First-principles data

According to HSE12, CaTiPd2 in P4/mmm, no. 123 has a calculated E_g of 0.00 eV.
At the PBEsol level, Hf2CoN in Cmcm, no. 63 (uniaxial strain ∥ [010]: -2.4%) shows a calculated E_g of 0.00 eV.
According to SCAN0, half-Heusler ZrCoAs ((001) plane strained biaxially by +2.4%, remaining dimensions unchanged) has a calculated E_g of 2.58 eV.
At the BLYP level, ScPdGa in P-6m2, no. 187 shows a calculated E_g of 0.00 eV.
According to M06-SX, In2GaSb3 in Imm2 has a calculated E_g of 0.43 eV.
At the HSE06 level, CaCu2As2 in P-3m1, no. 164 (using the CaMn2As2 cell parameters) shows a calculated E_g of 0.00 eV.
At the PBEsol level, ScAl5N6 in P-4m2, no. 115 (+0.8% (110) biaxial strain) shows a calculated E_g of 2.56 eV.
At the DSH level, RbBiO2 in C2/c, no. 15 shows a calculated E_g of 4.26 eV.
Measurements on InTe (tetragonal TlSe-type, I4/mcm) find a band gap of 0.4 eV (77 K, scanning tunnelling spectroscopy). According to HSE06, InTe (indium monotelluride) in Immm, no. 71 has a calculated E_g of 0.00 eV.
At the HSE06 level, AgCuAl2 in R3m, no. 160 shows a calculated E_g of 0.00 eV.
When TiO2 (P42/mnm) is measured, the band gap is 3.0 eV (rutile, direct). At the HSE06 level, rutile (titanium dioxide) shows a calculated E_g of 3.38 eV.
When Ba5Ta4O15 (P-3m1) is measured, the optical gap is 4.06 eV (undoped). At the r2SCAN50 level, Ba5Ta4O15 in P-3m1, no. 164 (uniaxial strain ∥ [1-100]: -1.6%) shows a calculated E_g of 7.95 eV.
According to r2SCAN, Ge2Sn4Se5Te in P3m1 (-1% biaxial strain in the (11-20) plane) has a calculated E_g of 0.27 eV.
When unstrained CaTe (Fm-3m) is measured, the optical gap is 4.1 eV. At the rSCAN level, rock-salt CaTe in Fm-3m (+4.5% biaxial strain in the (110) plane, other dimensions held) shows a calculated E_g of 1.99 eV.
According to PBEsol, TaCr in Pm-3m, no. 221 has a calculated E_g of 0.00 eV.
At the HSE06 level, K2Li4BiAs in Pmm2, no. 25 shows a calculated E_g of 0.84 eV.